Simulation summary

| crystal | symmetry | system | theory | result | lab value |
|---|---|---|---|---|---|
| Ag4Pd2Ba | I4/mmm | - | AM05 | DOS near EF (about ±0.2 eV) 0.341 states/eV per atom | - |
| SnSiC | Imm2 | on the lattice of GeSiC | PBEsol | DOS near EF (about ±0.2 eV) 0.171 states/eV per atom | - |
| CuYP | P-62m | - | vdW-DF-cx | DOS near EF (about ±0.2 eV) 0.837 states/eV per atom | - |
| AlInGa2N2As2 | Pm | +1.5% biaxial strain in the (001) plane | PBEsol | DOS near EF (about ±0.2 eV) 0.026 states/eV per atom; energy difference ΔE with respect to the unstrained lattice 4.633 meV per atom; mean in-plane normal stress in the tension-positive convention 2.853 GPa | - |
| Mo2W | P-1 | +3% biaxial strain in the (010) plane, other dimensions held | r²SCAN | DOS near EF (about ±0.2 eV) 0.533 states/eV per atom; energy difference ΔE with respect to the unstrained lattice 54.12 meV per atom; mean in-plane normal stress in the tension-positive convention 17.16 GPa | - |
| SnGe3C2 | P3m1 | - | LDA (VWN) | DOS near EF (about ±0.2 eV) 0.125 states/eV per atom | - |
| Ru2WTi3 | P4/mmm | - | BLYP | DOS near EF (about ±0.2 eV) 0.668 states/eV per atom | - |
| Ta2CrIr | P4/mmm | - | LDA | DOS near EF (about ±0.2 eV) 0.651 states/eV per atom; average Fermi velocity 4.017 10⁵ m/s | - |
| CaTiPt2Al | I-4m2 | - | r2SCAN-L | DOS near EF (about ±0.2 eV) 0.902 states/eV per atom | - |
| Ni2As | Fm-3m | - | r²SCAN | DOS near EF (about ±0.2 eV) 0.848 states/eV per atom; average Fermi velocity 4.458 10⁵ m/s; direction-averaged Drude plasma frequency 6.303 eV; mean ρ0 × λ over crystal directions 6.403 10⁻¹⁶ Ω m² | - |
| RuW | Pm-3m | on the lattice of TiRu | r²SCAN | DOS near EF (about ±0.2 eV) 1.091 states/eV per atom; average Fermi velocity 4.989 10⁵ m/s; spin polarization near the Fermi level 30.20 % | - |
| Hg3Mg2S5 | R-3m | - | r2SCAN+SOC | DOS near EF (about ±0.2 eV) 0.254 states/eV per atom | - |
| TaAuZn4 | P6/mmm | - | r²SCAN | DOS near EF (about ±0.2 eV) 0.337 states/eV per atom; direction-averaged Drude plasma frequency 5.060 eV; c-axis Drude plasma frequency 6.070 eV; mean ρ0 × λ over crystal directions 13.31 10⁻¹⁶ Ω m²; bulk resistivity × MFP, basal plane 16.97 10⁻¹⁶ Ω m²; out-of-plane (c-axis) ρλ product 9.296 10⁻¹⁶ Ω m² | - |
| MgCa2Si3 | R-3m | - | HSE06 | DOS near EF (about ±0.2 eV) 0.156 states/eV per atom; polycrystalline shear modulus in the Voigt-Reuss-Hill approximation 46.20 GPa; Young's modulus (Voigt–Reuss–Hill average) 110.0 GPa; single-crystal elastic constant C11 117.3 GPa; single-crystal elastic constant C12 17.21 GPa; single-crystal elastic constant C13 23.01 GPa | - |
| NbO | Pm-3m | at 7.5 GPa | HSE06 | DOS near EF (about ±0.2 eV) 0.254 states/eV per atom | - |
| AuFr2Cl5 | P4/mmm | on the lattice of Fr2CuCl5 | HSE06 | DOS near EF (about ±0.2 eV) 0.370 states/eV per atom | - |
| NbWS4 | P-6m2 | - | rVV10 | DOS near EF (about ±0.2 eV) 0.484 states/eV per atom | - |
| Ru5Si | Cmmm | - | MS-B86bl | DOS near EF (about ±0.2 eV) 0.976 states/eV per atom | - |
| L12 Pt3Hf | - | -2.25% biaxial strain in the (001) plane, other dimensions held | r²SCAN | DOS near EF (about ±0.2 eV) 0.056 states/eV per atom; energy difference ΔE with respect to the unstrained lattice 31.09 meV per atom; mean in-plane normal stress in the tension-positive convention -14.60 GPa | - |
| InPd3 | Pmmn | - | r2SCAN+rVV10 | DOS near EF (about ±0.2 eV) 0.348 states/eV per atom | - |
| ZnRh2Hf | I4/mmm | on the lattice of TaRh2Zn | r²SCAN | DOS near EF (about ±0.2 eV) 0.381 states/eV per atom; average Fermi velocity 6.661 10⁵ m/s | - |
| IrB (iridium monoboride) | P63/mmc | - | PBEsol+SOC | DOS near EF (about ±0.2 eV) 0.144 states/eV per atom | - |
| TaPtCoAl | P4mm | - | HSE06 | DOS near EF (about ±0.2 eV) 0.223 states/eV per atom; average Fermi velocity 6.391 10⁵ m/s | - |
| Ba2Zn2SiPb | P-6m2 | - | PBEsol | DOS near EF (about ±0.2 eV) 0.367 states/eV per atom; polycrystalline shear modulus in the Voigt-Reuss-Hill approximation 26.16 GPa; Young's modulus (Voigt–Reuss–Hill average) 64.98 GPa; single-crystal elastic constant C11 86.06 GPa; single-crystal elastic constant C12 30.22 GPa; single-crystal elastic constant C13 23.87 GPa | - |
| Ni2CuAl | P4/mmm | - | PBEsol | DOS near EF (about ±0.2 eV) 0.261 states/eV per atom; polycrystalline shear modulus in the Voigt-Reuss-Hill approximation 87.82 GPa; Young's modulus (Voigt–Reuss–Hill average) 227.8 GPa; single-crystal elastic constant C11 272.1 GPa; single-crystal elastic constant C12 123.3 GPa; single-crystal elastic constant C13 165.0 GPa | - |
| HfGeS2 | R-3m | on the lattice of HfSnS2 | SOGGA | DOS near EF (about ±0.2 eV) 0.420 states/eV per atom; average Fermi velocity 6.857 10⁵ m/s | - |
| AlCo2Ta | Fm-3m | -2.25% uniaxial strain along [110] | TPSS | DOS near EF (about ±0.2 eV) 0.239 states/eV per atom; average Fermi velocity 4.179 10⁵ m/s; spin polarization near the Fermi level 97.46 %; largest atomic spin magnetic moment 1.026 μB | unstrained AlCo2Ta (Fm-3m): ordered moment 0.75 μB (for Co) |
| Zr2LaCaO6 | R32 | - | MS-PBEl | DOS near EF (about ±0.2 eV) 0.431 states/eV per atom | - |
| Cd4SSe2Te | R3m | - | HSE06 | DOS near EF (about ±0.2 eV) 0.107 states/eV per atom | - |
| TaWGe | P4/nmm | on the lattice of TaVGe | HSE06 | DOS near EF (about ±0.2 eV) 0.439 states/eV per atom | - |
| SnZnBaSi2 | I-4m2 | on the lattice of BaZnAlSi2 | r2SCAN+SOC | DOS near EF (about ±0.2 eV) 0.471 states/eV per atom | - |
| TaHf2CN2 | I4mm | - | WC | DOS near EF (about ±0.2 eV) 0.270 states/eV per atom | - |